compound  space group  system  theory  remark  result  experimental value
W2MoSi6  C222  +2.4% biaxial strain in the (100) plane, other dimensions held  PET-OMat-S (machine-learned potential)  -  minimum optical phonon frequency ω_min at the Γ point (imaginary modes negative) 126.4 cm⁻¹  -
2H β-gallium selenide  -  -1.2% biaxial strain in the (0001) plane  HSE06  -  calculated electronic band gap 1.9 eV  unstrained GaSe (P63/mmc): band gap 2.01 eV (295 K, photoluminescence peak)
zinc-blende silicon carbide  -  +3.6% uniaxial strain along [110], other dimensions held  non-SCC DFTB (tight binding)  -  strain-induced change in total energy 16.56 meV atom⁻¹; tension-positive uniaxial stress 12.47 GPa  -
AuInSn intermetallic  P3m1, trigonal  -  r2SCAN  -  average DOS within approximately ±0.2 eV of the Fermi level 0.421 states/eV per atom; average Fermi velocity 11.18 10⁵ m/s  -
scandium indium nitride (Sc2InN3)  P-3m1, trigonal  +2.4% biaxial strain in the (0001) plane  GW (G0W0 from PBE)  -  calculated electronic band gap 2.1 eV  -
LiBGeO4  I-4, tetragonal  +2.4% biaxial strain in the (001) plane  PBEsol  without LO-TO splitting  ω_max(Γ) 914 cm⁻¹  -
CaF2-type nickel disilicide  -  +2.4% uniaxial strain along [001]  LAK  -  average DOS within approximately ±0.2 eV of the Fermi level 0.271 states/eV per atom; average Fermi velocity 6.637 10⁵ m/s; strain-induced change in total energy 2.069 meV atom⁻¹; tension-positive uniaxial stress 1.919 GPa  -
CoPt2NiAl4 intermetallic  I4mm, tetragonal  +2% biaxial strain in the (001) plane  r2SCAN  -  net magnetic moment μ 0.2 μ_B/atom  -
niobium tungsten oxide (NbWO4)  I-4m2, tetragonal  -  LDA  -  unit cell dimension a 3.931 Å; c-axis lattice parameter 8.333 Å; mass density 8.787 g/cm3; mean distance to the closest neighbouring atom 1.966 Å; distance from oxygen to the closest atom in its first coordination shell 1.966 Å; maximum distance from O to its first-shell neighbors 2.115 Å  -
GeSi3O8  P2/m  -  rev-vdW-DF2  -  cell volume per atom 8 Å³/atom  -
PbSrAsI  Pmm2, orthorhombic  -  PET-MAD-S 1.6+D3(BJ) (machine-learned potential)  -  cell volume per atom 46 Å³/atom  -
MgAl3B8  C2/m  -  r2SCAN  -  ΔH_f -0.1 eV/atom  -
PbHfSrBaO6  P42/mmc, tetragonal  -  HSE06  -  calculated lowest direct bandgap 3.252 eV  -
Cd2AsCl  P3m1  -1.2% biaxial strain in the (0001) plane  PET-OMAD-S+D3(BJ) (machine-learned potential)  -  minimum optical phonon frequency ω_min at the Γ point (imaginary modes negative) 19.93 cm⁻¹  -
ordered Zn0.5Cd0.5O  Cm, monoclinic  -2% biaxial strain in the (010) plane  PBE  -  maximum distance from Zn to its first-shell neighbors 2.042 Å; out-of-plane strain ε_⊥ for the (010) orientation 2.510 %  -
MoTaSe2Te2  P3m1, trigonal  -  PBE+D3(BJ)  -  ΔH_f -0.5 eV/atom  -